DFT results

TaW₅CN₅ in P3m1 / PET-OMAD-S (machine-learned potential) / Hill shear modulus: 29.64 GPa / polycrystalline Young's modulus (Hill): 85.84 GPa / elastic stiffness constant C11: 366.3 GPa / elastic stiffness constant C12: 336.2 GPa / elastic stiffness constant C13: 182.4 GPa / elastic stiffness constant C33: 368.0 GPa
CdMnS₂ in I-42d / SevenNet-0 (machine-learned potential) / Hill shear modulus: 15.53 GPa / polycrystalline Young's modulus (Hill): 42.48 GPa / VRH Poisson's ratio: 0.368 / longitudinal acoustic velocity (polycrystalline average): 4.300 km s⁻¹ / speed of sound (shear waves, polycrystal): 1.967 km s⁻¹ / elastic-constant Debye temperature TD: 229.0 K
C2Ge5Si5 in Pm / MACE-MPA-0 (machine-learned potential) / Hill shear modulus: 38.44 GPa / polycrystalline Young's modulus (Hill): 100.4 GPa
W in Im-3m / SevenNet-0 (machine-learned potential) / Hill shear modulus: 31.35 GPa / polycrystalline Young's modulus (Hill): 90.88 GPa / elastic stiffness constant C11: 366.9 GPa / elastic stiffness constant C12: 267.1 GPa / elastic stiffness constant C44: 22.75 GPa; vs lab value: shear modulus 148 GPa (approximate, sample dependent), Young's modulus 411 GPa (fiber), C11 501 GPa (bcc), C12 198 GPa (bcc, single crystal, 298 K), C44 160 GPa (bcc)
Ba₃HfZr₂O₉ in Cmmm / SevenNet-l3i5 (machine-learned potential) / Hill shear modulus: 91.47 GPa / polycrystalline Young's modulus (Hill): 228.4 GPa
VCr3C4 in Pmmm / PET-OMat-S (machine-learned potential) / Hill shear modulus: 182.8 GPa / polycrystalline Young's modulus (Hill): 448.5 GPa / VRH Poisson's ratio: 0.227 / longitudinal acoustic velocity (polycrystalline average): 9.153 km s⁻¹ / speed of sound (shear waves, polycrystal): 5.441 km s⁻¹ / elastic-constant Debye temperature TD: 876.5 K
rock-salt SnS in Fm-3m / AM05 / Hill shear modulus: 33.63 GPa / polycrystalline Young's modulus (Hill): 85.06 GPa / elastic stiffness constant C11: 151.5 GPa / elastic stiffness constant C12: 14.62 GPa / elastic stiffness constant C44: 19.98 GPa / VRH Poisson's ratio: 0.265; vs lab value: SnS (Pnma): shear modulus 23.11 GPa (polycrystal, 97% dense, ultrasonic speeds), Young's modulus 39.6 GPa (ultrasonic pulse echo), Poisson's ratio 0.37 (ultrasonic pulse echo)
In₂GaP₃ in I-4m2 / PET-OMat-S (machine-learned potential) / Hill shear modulus: 35.54 GPa / polycrystalline Young's modulus (Hill): 89.72 GPa / elastic stiffness constant C11: 116.4 GPa / elastic stiffness constant C12: 24.45 GPa / elastic stiffness constant C13: 47.08 GPa / elastic stiffness constant C33: 95.92 GPa
In₂GaSb₃ in P3m1 / DFT-PBE / Hill shear modulus: 21.06 GPa / polycrystalline Young's modulus (Hill): 53.48 GPa / elastic stiffness constant C11: 69.44 GPa / elastic stiffness constant C12: 24.58 GPa / elastic stiffness constant C13: 20.98 GPa / elastic stiffness constant C33: 76.61 GPa
TiCoAl in P3m1 / EAM (force field) (remark: doubtful: it relaxed to a cell whose proportions differ from the given one's by over 8%) / Hill shear modulus: 42.87 GPa / polycrystalline Young's modulus (Hill): 112.8 GPa / elastic stiffness constant C11: 177.4 GPa / elastic stiffness constant C12: 77.41 GPa / elastic stiffness constant C13: 58.26 GPa / elastic stiffness constant C33: 176.6 GPa
SiMoN2 in R-3m / PET-OMAD-S (machine-learned potential) / Hill shear modulus: 228.0 GPa / polycrystalline Young's modulus (Hill): 550.4 GPa / elastic stiffness constant C11: 643.2 GPa / elastic stiffness constant C12: 178.3 GPa / elastic stiffness constant C13: 138.4 GPa / elastic stiffness constant C33: 624.9 GPa
SiGe in P-6m2 / DFT (LDA) / Hill shear modulus: 61.26 GPa / polycrystalline Young's modulus (Hill): 148.4 GPa / elastic stiffness constant C11: 178.8 GPa / elastic stiffness constant C12: 46.60 GPa / elastic stiffness constant C13: 29.36 GPa